Calculated properties

formula & space group & system & theory & result & experimental value \\
\hline
zinc-blende BePo & F-43m & temperature: 600, bands: hse06, carriers: holes, doping: 19 & r²SCAN's bands fitted to HSE06's (without spin-orbit coupling) & band gap of the bands used, in HSE06 2.24 eV & - \\
FePd$_8$ & I4/mmm & - & r2SCAN & redness a* less yellowness b* -2.5 & - \\
LiBeSb & P6$_3$mc & - & r2SCAN & volume 16.9 Å³/atom & volume = 16.78 Å³/atom (diffraction) \\
ZnAlAsSe & R3m & - & r2SCAN & lattice thermal conductivity in its best direction at 300 K by the Boltzmann equation in r2SCAN 19.31 W/(m K); rise in the lattice thermal conductivity in r2SCAN at 300 K with one isotope of each element 4.5 % & - \\
Ca$_5$Zr$_3$F$_{22}$ & P2$_1$2$_1$2 & - & r²SCAN with the gap of HSE06, with independent particles & film's extinction coefficient k at 365 nm 0.00; film's refractive index n at 365 nm 1.57 & - \\
Sc$_2$Ni$_{12}$P$_7$ & P-6 & - & linear response in r²SCAN & electron-phonon coupling λ 0.37 & - \\
MnInAlS$_4$ & I-4 & - & r²SCAN, with HSE06's ε∞ & static dielectric constant 7.8 & - \\
strontium gallium tantalate & I4/m & - & HSE06 & calculated band gap 5.69 eV & - \\
monoclinic zinc tungstate & - & temperature: 300 & HSE06 & lattice thermal conductivity in its best direction at 300 K by the Boltzmann equation in HSE06 5.54 W/(m K); mean lattice thermal conductivity with one isotope of each element at 300 K by the Boltzmann equation in HSE06 3.67 W/(m K); share of the heat-carrying phonons' scattering that is by four-phonon collisions at 300 K by the Boltzmann equation in HSE06 11.3 %; free path beyond which half of the heat is carried at 300 K by the Boltzmann equation in HSE06 8.1 nm; lattice thermal conductivity along a at 300 K by the Boltzmann equation in HSE06 3.55 W/(m K); lattice thermal conductivity along b at 300 K by the Boltzmann equation in HSE06 1.94 W/(m K) & thermal conductivity = 4.54 W/(m K) (along c, 300 K, steady-state longitudinal heat flow) \\
Sc$_2$AsTe & P6$_3$/mmc & - & PBEsol & resistivity at 300 K of a square wire 8 nm wide 28.7 μΩ cm & - \\
CuAl$_5$Se$_8$ & F-43m & - & DD-RSH-CAM with spin-orbit coupling & calculated band gap 1.90 eV & - \\
Ca$_2$Au$_3$In$_5$ & Cmc2$_1$ & - & r²SCAN+rVV10 & density 9.06 g/cm³; energy above competing phases -2 meV/atom; cohesive energy 3.49 eV/atom; states at Fermi level 0.39 per eV per atom & - \\
AgSn$_4$Se$_5$ & I4/m & - & r²SCAN+rVV10 & net magnetic moment 0.00 μB/atom & - \\
ordered Mg$_{0.75}$Zn$_{0.25}$Se(210) surface & P-43m & - & r2SCAN & surface energy 0.75 J/m2 & - \\
RbKSn$_2$O$_3$ & R-3m & - & an optimally tuned hybrid (PBE-based, with a spin-orbit correction) & calculated excess of the least direct gap over the band gap, by the optimally tuned hybrid 0.00 eV & - \\
KSmMo$_2$O$_8$ & I-4 & - & r2SCAN & density 5.02 g/cm³; energy above competing phases 16 meV/atom & - \\
CaPb$_2$RuO$_6$ & R-3 & - & r2SCAN & volume 13.8 Å³/atom & - \\
beta-calcium chromite(100) surface & - & - & r2SCAN & surface energy 1.74 J/m2 & - \\
Ba$_3$Ru$_2$O$_9$ & R-3m & - & r2SCAN & largest atomic moment 0.88 μB; magnetisation 0.00 T; size of the spin polarisation at Fermi level 0.00 % & - \\
La4SnBi2 & I-42d & - & r²SCAN+rVV10 & largest atomic moment 0.19 μB; magnetisation 0.09 T; size of the spin polarisation at Fermi level 51 %; lead of parallel spins over the best other order 6 meV per magnetic atom & - \\
MgPd2 & Cmcm & - & r²SCAN+rVV10, from the Fermi surface & mean plasma frequency 5.05 eV & - \\
Ti4Zn3Al & Pmmm & - & PBEsol & shear modulus 48 GPa; Young's modulus 126 GPa & - \\
ordered Cs$_{0.5}$Na$_{0.5}$F & Cmcm & - & r²SCAN+rVV10 & bulk modulus 32 GPa & - \\
MgGa$_2$ & Pbam & - & r2SCAN & resistivity at 300 K of a square wire 8 nm wide in r2SCAN, with any correction for spin-orbit coupling 24.9 μΩ cm; Drude lifetime of the electrons at 300 K in r2SCAN, with any correction for spin-orbit coupling 8.5 fs; phonon-limited resistivity at 77 K by Ziman's formula in r2SCAN, with any correction for spin-orbit coupling 4.63 μΩ cm; plasma energy in r2SCAN, with any correction for spin-orbit coupling 4.79 eV; rise of the phonon-limited resistivity with temperature at 300 K in r2SCAN, with any correction for spin-orbit coupling 0.353 % per K; ratio of the highest to the lowest resistivity by direction 3.70 & - \\